First-principles data

With HSE06+D3, we obtain for triclinic niobium trisulfide (+1.6% (001) biaxial strain) a lattice parameter a of 5.028 Å, a length of lattice vector b of 6.795 Å, a cell length c of 9.181 Å, a crystal density of 4.033 g/cm3, a mean nearest-neighbor separation of 2.230 Å and a d$_{min}$(S–first shell) of 1.990 Å. Experimentally, NbS3 (P-1) has a = 4.963, b = 6.73, c = 9.144 Å (single crystal, single-crystal X-ray diffraction, on the paper's own axes). Experimentally, unstrained NbS3 (distorted ZrSe3 type, P-1) has a density of 4.143 g/cm³.
With WC, we obtain for Ru2Co3Rh [Pmm2] a computed energy band gap of 0.00 eV.
With GLLB-SC, we obtain for alpha-cadmium diphosphide (at 3 GPa) an effective mass of electrons of 0.52 m_0.
With r²SCAN, we obtain for Au$_3$Na$_2$CsSb$_2$ [R-3m] a photon energy at which the absorption coefficient reaches 10 μm⁻¹ of 1.251 eV, a reflectance R at λ = 589 nm of 46.98 %, a RI at 589 nm of 3.757, an optical constant k at λ = 589 nm of 2.390, a RI at 193 nm of 1.218 and an optical constant k at λ = 193 nm of 1.249.
Calculations on a two-dimensional structure of ReMoSe$_4$ (uniaxial strain of +1% parallel to the shortest primitive vector) with r²SCAN yield a work function Φ of 4.37 eV.
With r²SCAN, we obtain for PbGeTe$_6$ [P4/mmm] (+2.4% (110) biaxial strain) a lattice parameter a of 6.309 Å, a cell length c of 6.518 Å, a crystal density of 6.700 g/cm3, a mean nearest-neighbor separation of 3.154 Å, a d$_{min}$(Te–first shell) of 3.154 Å and a distance from Te to its farthest first-shell neighbor of 3.259 Å.
Calculations on InPd$_2$Zn [P6$_3$/mmc] with PBEsol yield an atomic volume of 17.0 Å^3/atom.
Calculations on AlGeTe$_3$ [P-31m] with rMS-RPBEl yield a hole effective mass (harmonic mean over directions) of 0.311 m_0.